Simulation summary

a (101)-oriented Rh$_{2}$Sn$_{2}$Sr surface (space group I4/mmm, #139) (d$_{slab}$ = 12.3 Å) was studied in HSE06 hybrid DFT, where its work function Φ equals 4.2 eV.
FO$_{3}$SeY (space group P2$_{1}$/m, #11) was studied in CHGNet 0.3.0 (machine-learned potential), where its atomic volume equals 17 Å3/atom.
Within DFT (PBEsol), Pd$_{8}$SbTe$_{2}$ (space group C2/m, #12) is found to have a DOS within ~0.4 eV of E$_{F}$ of 0.457 states/eV per atom.
Within optB88-vdW, AgAuCaIn (space group F$\bar{4}$3m, #216) is found to have a DOS within ~0.2 eV of E$_{F}$ of 0.400 states/eV per atom and a mean carrier speed at the Fermi energy of 8.671 10⁵ m/s.
Within r2SCAN meta-GGA, a (001)-oriented AgBaSn surface (space group P2$_{1}$3, #198) (d$_{slab}$ = 7.3 Å) is found to have a calculated lowest direct band-gap energy E$_{dir}$ of 0.501 eV.
Within r2SCAN+rVV10, Mn substituting for Sn in ilmenite-type ZnSnO3 (space group R-3) (1 in 8) is found to have a net magnetic moment of the simulation cell (spin only) of 3 Bohr magnetons and a maximum site-projected spin moment of 2.645 Bohr magnetons.
A neutral O interstitial in BaRu2BP (space group I4mm) (25-atom cell) was studied in r2SCAN meta-GGA, where its maximum atomic displacement in the host lattice equals 0.168 angstrom.
Measurements on Ca4Bi6O13 (Amm2) find a band gap of 2.82 eV (powder, diffuse reflectance). Within evGW0@r2SCAN, Ca4Bi6O13 (space group Pm) is found to have a calculated maximum bandgap in the neighbourhood of the Fermi energy of 3.114 eV and a calculated energy separation between the highest filled and lowest empty states of 3.114 eV.